DFT results

Th$_3$O$_2$N$_2$Se [R$\bar{3}$m, No. 166] was studied in HSE06, where its calculated minimum direct band gap equals 3.15 eV. Within GGA-PBEsol, Tb$_2$W$_2$Si$_2$C [C2/m, No. 12] is found to have an E$_{form}$ of -0.6 eV per atom. Cu2O, doped with 10^18 cm⁻³ N, grown at 450 °C with anion share 0.4 was studied in our DFT code (r²SCAN) (remark: an upper limit), where its log10 of the compensating charge concentration in cm⁻³ equals 12. Within VASP (PBEsol), beryllium-doped AlAs (dopant concentration 5×10¹⁶/cm³, strain −0.3%) (remark: the next with an even envelope) is found to have an energy separation to the next level of 11.0 meV. Within r²SCAN, a (11$\bar{2}$0)-oriented copper(II) selenide surface [P$\bar{6}$m2, No. 187] is found to have a workfunction of 5.3 eV. In experiments on TaB2 (P6/mmm), the volume is 8.98 Å³/atom (diffraction). Within r²SCAN, AlB2-type tantalum diboride is found to have a volume of 9 Å³ per atom. a (001)-oriented ScPt$_3$B surface [Cmm2, No. 35] was studied in PET-MAD, on a structure that it relaxed and DFT didn't, where its hydrogen adatom adsorption energy E$_{ad}$ predicted by an ML potential on its own relaxed structure equals -0.53 eV, its E$_{ads}$(CH$_3$) from MLIP relaxation equals 0.27 eV and its ΔE$_{ads}$(H) − ΔE$_{ads}$(CH$_3$) (MLIP energies, MLIP-relaxed geometry) equals -0.80 eV. Within VASP (PBEsol), CuInSe$_2$ doped to 10^20.3 cm⁻³ with zinc and prepared at a growth temperature of 950 °C, a copper share of 0.8 and an anion share of 0.8 (remark: in holes, at the solubility limit) is found to have a log10 of the maximum achievable doping in cm⁻³ of 20.91. Within VASP (PBEsol with hybrid band edges), InAs–GaAs alloy (47% GaAs) doped with Zn to 10^19.3 cm⁻³, grown at 500 °C, anion share 0.2 and a hydrogen partial pressure of 10^−1 bar, with a post-growth anneal at 400 °C is found to have a log10 of the p-type carrier density in 1/cm³ of 18.93, an E$_A$ − E$_V$ of 0.0190 eV, a log10 of the compensating charge concentration in cm⁻³ of 18.72, a log10 dopant solubility [cm^-3] of 18.79 and a chemical potential excess over saturation of 0.0867 eV. a (101)-oriented ScRhSi surface [Pnma, No. 62] was studied in PET-MAD, on structures that it relaxed and DFT didn't (remark: on (101), with the saddle 0.06 eV below the gas), where its N$_2$ dissociation barrier starting from the gas-phase molecule, with energies and relaxed structures from a machine-learned interatomic potential equals 0.00 eV. In the lab, CdI2 (hexagonal) shows a formation enthalpy of -204.2 kJ/mol, or -0.7055 eV/atom (298 K). cadmium iodide [P2$_1$/c, No. 14] was studied in r²SCAN+rVV10, where its E$_{form}$ equals -0.7 eV per atom. BP grown in a hydrogen ambient (10^−3 bar, 1100 °C, anion share 0.35) with Be at a doping level of 10^18 cm⁻³ and given a post-growth anneal at 575 °C was studied in our DFT code (r²SCAN), where its log10 of the p-type carrier density in 1/cm³ equals 17.82, its E$_A$ − E$_V$ equals 0.0727 eV and its chemical potential excess over saturation equals -0.548 eV. Within r²SCAN, ThCo$_2$GeSi [I4mm, No. 107] is found to have a ρ$_{calc}$ of 9.27 g/cc, an energy above the convex hull of competing phases of -1 meV atom⁻¹, an E$_{coh}$ per atom of 5.44 eV per atom and a N(E$_F$) of 0.51 per eV per atom. Within r²SCAN+rVV10, LuSI [R-3m] is found to have an E$_{form}$ of -1.9 eV per atom. Ti2AgN [P63/mmc] was studied in r²SCAN, where its volume equals 14 Å³ per atom. Within r²SCAN+rVV10, a (001)-oriented IrPTe surface [Pbca, No. 61] is found to have an ionization potential (semilocal DFT) of 5.14 eV and an electron affinity E$_{ea}$ calculated with a semilocal XC functional of 3.93 eV. Within HSE06+D3, GaCl [C2/m] is found to have an E$_{form}$ of -0.8 eV per atom. AlSb doped to 10^19.95 cm⁻³ with zinc and grown at 550 °C with the anion chemical potential a fraction 0.8 of the way from the anion-poor to the anion-rich limit was studied in VASP (PBEsol), where its log10 of the p-type carrier density in 1/cm³ equals 19.95, its E$_A$ − E$_V$ equals 0.0303 eV and its chemical potential excess over saturation equals -0.136 eV. Within VASP (PBE, rigid bands), H|Si2Ge1|CH3 at +0.5% strain with 5×10¹² holes per cm² is found to have a band gap change due to the Stark effect of -100 meV and a SiO₂-equivalent thickness of the total gate capacitance of 1.86 nm. Within GGA-PBEsol, the Pt/Co$_3$/Pd$_1$/Ag$_1$ stack under −0.5% strain is found to have an energy cost of straining the magnet and cap of 2.40 J m-2. The (2-1-12) surface of LaTiSbO6 [P312] (against: Si) was studied in r²SCAN+rVV10, where its ionization energy calculated with the slab's functional equals 7.62 eV and its electron affinity calculated with the slab's functional equals 4.14 eV. a (110)-oriented Mg$_5$Pd$_4$Pt$_2$Hg surface [P4mm, No. 99] was studied in r²SCAN, where its workfunction equals 4.1 eV. three-coordinate oxygen vacancy neighboring silicon and aluminum in the polar HfO$_2$ polymorph at a relative chemical potential Δμ(O) of −1.5 eV was studied in VASP (PBEsol, Makov-Payne), where its first-electron relaxation energy equals 1.53 eV, its optical depth of the first trapped electron equals 2.50 eV, its effective electron correlation energy U equals -0.544 eV and its E$_b$ equals 2.19 eV. Heusler LuNi2Sn [Fm-3m] was studied in r²SCAN, where its calculated VBM–CBM gap equals 0.0 eV.